HSE06 predicts that a Ga-for-Be substitution (GaBe) in BeHgS₂ (#115) (1 out of 8) (remark: doubtful: it includes the strain energy of another functional's geometry) has a substitution energy of 1.9 eV.
r2SCAN+SOC predicts that Nb₄Ru₅Ir (#2) has a mean density of states in a window of roughly ±0.2 eV centred on E_F of 0.602 states/eV per atom.
N12 predicts that a nanosheet of MgSb₂F₈ has an E_vac − E_CBM of 1.5 eV.
LDA predicts that a Ni-for-Ir substitution (NiIr) in Y₂IrRh (#225) (1 out of 8) (remark: doubtful: it includes the strain energy of another functional's geometry) has a substitution energy of 1.0 eV.
B1WC gives a Cl substitutional (ClSi) in diamond cubic Si (1 out of 32) a theoretical energy of the lowest unoccupied state relative to the highest occupied state of 0.000 eV, a net spin magnetisation per cell of 1 Bohr magnetons and a max. atomic spin moment m_s of 0.084 Bohr magnetons.
HSE06 predicts that Sm₂BiO₂ (#139) has a total magnetic moment per atom of 2.0 μ_B/atom.
HISS gives the (100) Y₅InTe₄ surface (#87) (9.6 Å thick film) (remark: doubtful: it includes the strain energy of another functional's geometry) a γ_surf of 0.8 J/m².
HISS gives pyrite-type RuO₂ a mean density of states in a window of roughly ±0.4 eV centred on E_F of 0.261 states/eV per atom.
PBEsol gives CmSe₂ (#129) a mean density of states in a window of roughly ±0.4 eV centred on E_F of 0.238 states/eV per atom and a max. atomic spin moment m_s of 6.649 Bohr magnetons.
LDA predicts that an I-for-Se substitution (ISe) in TiPt₂S₅Se (#156) (1 out of 4) (remark: doubtful: it includes the strain energy of another functional's geometry) has a substitution energy of -0.2 eV.
r²SCAN gives a neutral missing Cs atom (VCs) in CsAu₃S₂ (#164) (36 atoms/cell) a mean outward relaxation of the nearest neighbours around the defect of 0.025 Å and a displacement d_max of the most displaced host atom of 0.059 Å.
r²SCAN gives the (010) surface of Ti5MoC6 (C2/m) (13.7 Å film) a mean nearest-neighbor separation of 2.093 Å, a film thickness measured between the outermost atomic centers of 12.16 Å and a separation of the closest pair of atoms of 2.022 Å.
r2SCAN+D3(BJ) predicts that a neutral Ta vacancy (site 1 of 4) in Ta5MoN6 (P-6) (36-atom cell, from the pure elements) has an energy of formation of 3.4 eV.
HSE06 predicts that the (112̄0) Ir₂CoZn surface (#160) (6.7 Å thick film) (remark: doubtful) has a work function Φ of 4.4 eV.
PET-OMat-S (machine-learned potential) predicts that the (111) Mg₆Si₂N surface (#225) (14.6 Å thick film) has a γ_surf of 0.7 J/m².
PBEsol gives Cs₃KAc₄Cl₁₆ (#166) an energy relative to the composition-weighted average of KAcCl₄ and CsAcCl₄ in their Fd3̄m forms of -1.208 meV/atom.
HSE06 gives the (100) Ni₄GeSi₃ surface (#31) (8.3 Å thick film) a mean density of states in a window of roughly ±0.2 eV centred on E_F of 0.293 states/eV per atom.
PBEsol predicts that the (101̄0) Y₃Rh₂Au₃ surface (#189) (6.2 Å thick film) has a work function Φ of 3.5 eV.
PBEsol gives a neutral missing Zn atom (VZn) (site 1 of 2) in MgCdZn₂O₄ (#82) (pure-element reservoirs, 32-atom supercell) an energy of formation of 5.8 eV.
r2SCAN+D3(BJ) gives neutral O at an interstitial site (Oᵢ) in ScPd₁₄Ag (#123) (pure-element reservoirs, 32-atom supercell) an energy of formation of 0.0 eV.
DD-r2SCANH predicts that Al substituting for Ti in TiS3 (P21/m) (1 in 8) (remark: doubtful) has a theoretical largest E_g near the Fermi energy of 0.681 eV, a net spin magnetisation per cell of 0.500 Bohr magnetons and a max. atomic spin moment m_s of 0.073 Bohr magnetons. As measured, undoped TiS3 (P21/m) has a band gap of 1.07 eV (optical absorption).
rVV10 predicts that a nanosheet of LaH₂Cl (#166) (2-layer) has a cleaving energy of 0.3 J/m².
LDA gives the (001) CoGaGe surface (#129) (10.9 Å thick film) (remark: doubtful) a spin polarization near E_F of 23.00 %.
r2SCAN+rVV10 gives Co₃PdNi₃ (#146) a mean density of states in a window of roughly ±0.4 eV centred on E_F of 0.978 states/eV per atom, a spin polarization near E_F of -73.76 % and a max. atomic spin moment m_s of 2.012 Bohr magnetons.
r²SCAN gives a slab model of the (110) surface of CaNbRh₂ (~9 Å thick, indexed on the ordered crystal's axes, outermost Ca replaced by Sr) a mean density of states in a window of roughly ±0.2 eV centred on E_F of 0.714 states/eV per atom.
PBEsol gives Ca substituting for Ba (10-fold site) in Ba3Cr2O8 (R-3m) (1 in 6) a substitution energy of 0.4 eV.
PBEsol predicts that an Au-for-Sn substitution (AuSn) in kesterite-type Cu₂ZnSnS₄ (1 out of 4) (remark: doubtful) has a substitution energy of 1.8 eV.
HSE06 gives a Ge-for-As substitution (GeAs) (site 2 of 3) in Ga₂AlAs₃ (#5) (1 out of 24) a theoretical largest E_g near the Fermi energy of 1.548 eV and a theoretical energy of the lowest unoccupied state relative to the highest occupied state of 0.000 eV.
HSE06 gives the (101̄0) ZrAgAl surface (#189) (11.7 Å thick film) a theoretical band gap of 0.0 eV.
HISS predicts that TiPdIn (P63/mmc) has a mean density of states in a window of roughly ±0.4 eV centred on E_F of 0.509 states/eV per atom.
r²SCAN predicts that a Se-for-Te substitution (SeTe) (4-fold site) in Pd₃Te₄ (#12) (1 out of 16) has a substitution energy of 0.1 eV.
r²SCAN gives the (010) surface of Y3CoTe (P21/m) (9.7 Å film) (remark: doubtful: it includes the strain energy of another functional's geometry) a γ_surf of 1.1 J/m².